Crystal, Space group, Case, measured, Functional, Remark, Result
SiO2, P6222, -, "SiO2 (low-quartz, P3121): formation enthalpy -910.6 kJ/mol (298 K)", GGA-PBEsol, -, E_f -2.9 eV per atom
wurtzite GaP, P63mc, -, "GaP (wurtzite, P63mc): band gap 2.13 eV (nanostructure, 4 K)", MS2, -, computed lowest direct bandgap 1.871 eV
PbNi3SnS2, R-3m, -, -, rev-vdW-DF2, doubtful, density of states within about 0.4 eV of the Fermi energy 0.484 states/eV per atom
Pt, Fm-3m, "(001) face, 9.9 Å thin film", Pt (Fm-3m): work function 5.36 eV (average over surfaces), GGA-PBE, -, work function 5.7 eV
ordered Cs0.5K0.5Br, R-3m, "(11-20) face, 7.5 Å thin film", -, HSE, -, computed lowest direct bandgap 4.532 eV
TiCuAl, P3m1, -, -, PET-OMat-S (machine-learned potential), -, E_f -0.1 eV per atom
MgZnCdO3, Cm, -, -, HSE06@PBE, -, computed electronic band gap 2.5 eV
MoSeTe, P-6m2, "neutral Te vacancy, 24-atom cell", -, PBE0@PBE, "doubtful: the step to a band edge, which was taken from another method's bands, may not hold here", computed largest gap near EF 1.315 eV; computed ε(lowest unoccupied) − ε(highest occupied) 1.315 eV
CrB2, -, "(11-20) film, about 7 Å thick, with W for the outermost Cr", -, GGA-PBEsol, -, work function 5.2 eV
Lu2Pd2In, P4/mbm, -, -, optB86b-vdW, doubtful, density of states within about 0.2 eV of the Fermi energy 0.565 states/eV per atom
GeSc2Se2Te2, Imm2, "(100) face, 8.4 Å thin film", -, revTPSS, -, ionization potential (IP) 4.5 eV
SbSI, Pnma, -, SbSI (phase not stated): formation enthalpy -25.4 kcal/mol (vapour pressure measurement), PBE+D3(BJ), -, E_f -0.5 eV per atom